DFT results

Q: What does BEEF-vdW give for cubic Sc2O3 in Ia-3?
A: The calculated least direct gap is 3.92 eV.
Experiment gives it a band gap of 6.0 eV (cubic).

Task: estimate the r2SCANh result for beta-RuP4 (r2SCAN-optimized structure).
Answer: calculated least direct gap 2.07 eV
When it is measured, the band gap is 0.64 eV (h, triclinic, powder, 400 to 550 K, thermal gap, twice the resistivity activation energy, resistivity vs temperature).

Task: estimate the r2SCANh result for cubic perovskite KMnF3 in Pm-3m.
Answer: calculated least direct gap 4.66 eV

Q: What does BEEF-vdW give for Na6Si3OS8 in P2_1/c?
A: The calculated least direct gap is 3.56 eV.

Q: What does LC-ωPBE give for B1 RbCl (cell and ions relaxed in r2SCAN+rVV10)?
A: The calculated least direct gap is 11.72 eV.
Experiment gives it a band gap of 8.2 eV (NaCl type).

Task: estimate the r2SCAN0 result for tetragonal BiOI (cell and ions relaxed in r2SCAN+rVV10).
Answer: calculated least direct gap 3.53 eV
Experiment gives it a smallest direct gap of 1.94 eV (298 K, optical absorption).

Q: What does MS2 give for NaB15 in Imma?
A: The calculated least direct gap is 0.15 eV.

Task: estimate the r2SCAN0 result for AuCl3 in P2_1/c.
Answer: calculated least direct gap 3.64 eV

Task: estimate the PBE0 result for portlandite Ca(OH)2.
Answer: calculated least direct gap 6.64 eV

Q: What does DFT-HSE06 give for α-InCl (cell and ions relaxed in r2SCAN+rVV10)?
A: The calculated least direct gap is 2.61 eV.

Task: estimate the r2SCAN0 result for Pb2O3 in P2_1/c.
Answer: calculated least direct gap 3.25 eV

Q: What does HSE06, corrected for spin-orbit coupling give for ordered chalcopyrite ZnSnP2?
A: The calculated least direct gap is 1.66 eV.
Experimentally, it has a band gap of 1.6 eV (chalcopyrite, direct, approximate value).

Q: What does LAK give for SrCd2Sb2 in P-3m1 (cell and ions relaxed in r2SCAN+rVV10)?
A: The calculated least direct gap is 0.55 eV.

Q: What does B3LYP give for VOCl in Pmmn (geometry from r2SCAN+U with rVV10 dispersion)?
A: The calculated least direct gap is 3.25 eV.
When it is measured, the band gap is 2.0 eV.

Q: What does HSEsol give for Bi2ZnB2O7 in Pba2?
A: The calculated least direct gap is 3.85 eV.

Q: What does DFT-HSE06 give for La10OSe14 in I4_1/acd (cell and ions relaxed in r2SCAN+rVV10)?
A: The calculated least direct gap is 2.32 eV.

Task: estimate the r2SCANh result for CdSiO3 in P21/c.
Answer: calculated least direct gap 4.28 eV
In experiments on it, the band gap is 5.1 eV (powder, 10 K, synchrotron UV-VUV luminescence excitation edge).

Task: estimate the r2SCANh result for spinel HgIn2S4.
Answer: calculated least direct gap 1.80 eV
In the lab, it shows a smallest direct gap of 1.75 eV (optical reflection).

Task: estimate the B3LYP result for Li4GeS4 in Pnma (r2SCAN-optimized structure).
Answer: calculated least direct gap 4.06 eV
In experiments on it, the band gap is 4.13 eV (orthorhombic).

Task: estimate the PBEsol-1/2 result for zero-dimensional perovskite Cs4PbBr6 (cell and ions relaxed in r2SCAN+rVV10).
Answer: calculated least direct gap 5.27 eV
In experiments on it, the optical gap is 3.6 eV (powder, 295 K, diffuse reflectance).

Q: What does DFT-HSE06 give for MgO (r2SCAN-optimized structure)?
A: The calculated least direct gap is 6.54 eV.
Experimentally, MgO (Fm-3m) has a band gap of 7.8 eV (rock-salt, approximate).

Task: estimate the G0W0@PBE result for MgAl2O4 spinel in Fd-3m (r2SCAN-optimized structure).
Answer: calculated least direct gap 8.32 eV

Task: estimate the r2SCAN0 result for FeOCl in Pmmn.
Answer: calculated least direct gap 4.73 eV

Task: estimate the G0W0@r2SCAN, plus r2SCAN's shift by spin-orbit coupling result for Na2CdSnS4 in C2 (cell and ions relaxed in r2SCAN+rVV10).
Answer: calculated least direct gap 3.59 eV